Simulation summary

PtCu [Pm-3m, No. 221] by DFT-PBE => density of states within about 0.2 eV of the Fermi energy 1.049 states/eV per atom, avg. Fermi velocity vF 3.119 10⁵ m/s
NbWSSe3 [P3m1, No. 156], under biaxial strain of +2% in the (0001) plane by GFN1-xTB (tight binding) (remark: doubtful: it relaxed to a cell whose proportions differ from the given one's by over 8%) => density of states within about 0.2 eV of the Fermi energy 0.820 states/eV per atom, elastic strain energy 7.411 meV atom⁻¹, mean biaxial stress (tension positive) 3.084 GPa
iridium by SCAN => density of states within about 0.2 eV of the Fermi energy 0.769 states/eV per atom, avg. Fermi velocity vF 8.996 10⁵ m/s, Voigt–Reuss–Hill shear modulus 270.8 GPa, VRH Young's modulus 664.8 GPa, elastic stiffness coefficient c11 715.2 GPa, elastic stiffness coefficient c12 251.9 GPa; vs experiment: shear modulus = 208 GPa (293 K), Young's modulus = 517 GPa (fcc, 293 K, static), C11 = 580 GPa (fcc, 298 K), C12 = 242 GPa (fcc, 298 K)
TiMoC [P3m1, No. 156], +1% uniaxial deformation along [0001], cell otherwise fixed by DFT-PBEsol => density of states within about 0.2 eV of the Fermi energy 0.620 states/eV per atom, avg. Fermi velocity vF 1.994 10⁵ m/s, elastic strain energy 1.427 meV atom⁻¹, axial stress under uniaxial loading (tensile positive) 4.071 GPa
TiAgGe [I4/mmm], on the lattice of HfAgGe by DFT-PBEsol => density of states within about 0.2 eV of the Fermi energy 0.423 states/eV per atom
Sr2TiRuO6 [I4/m, No. 87], under biaxial strain of -3.6% in the (100) plane by optB88-vdW => density of states within about 0.2 eV of the Fermi energy 0.395 states/eV per atom, spin polarization near EF -21.10 %, largest on-site spin moment 0.972 μB
TaNbWC3 [P3m1, No. 156] by DFT-r2SCAN => density of states within about 0.2 eV of the Fermi energy 0.398 states/eV per atom
Ru3CoAl6 [P3m1, No. 156] by DFT (LDA) => density of states within about 0.2 eV of the Fermi energy 0.501 states/eV per atom
NbMoS4, two-dimensional structure, +0.75% in-plane uniaxial strain perpendicular to the shortest lattice vector by DFT-PBEsol => density of states within about 0.2 eV of the Fermi energy 0.476 states/eV per atom, elastic strain energy 0.528 meV atom⁻¹, uniaxial membrane stress (negative in compression) 0.850 N/m
manganese diboride [P6/mmm, No. 191] by BLYP (remark: not the ground state) => density of states within about 0.2 eV of the Fermi energy 0.370 states/eV per atom, avg. Fermi velocity vF 4.286 10⁵ m/s, spin polarization near EF 4.79 %, largest on-site spin moment 1.884 μB; vs experiment: ordered moment = 2.6 μB (for Mn, by neutron diffraction)
Ba2RuNbO6 [P4/mmm], +3% uniaxial strain along [110], other dimensions held by DFT-PBEsol => density of states within about 0.2 eV of the Fermi energy 0.333 states/eV per atom, spin polarization near EF -19.11 %, largest on-site spin moment 0.761 μB, elastic strain energy 10.51 meV atom⁻¹, axial stress under uniaxial loading (tensile positive) 8.631 GPa
WPt [P4/mmm, No. 123], -3% uniaxial deformation along [110] by DFT-PBE => density of states within about 0.2 eV of the Fermi energy 0.715 states/eV per atom, avg. Fermi velocity vF 4.616 10⁵ m/s, elastic strain energy 9.026 meV atom⁻¹, axial stress under uniaxial loading (tensile positive) -5.826 GPa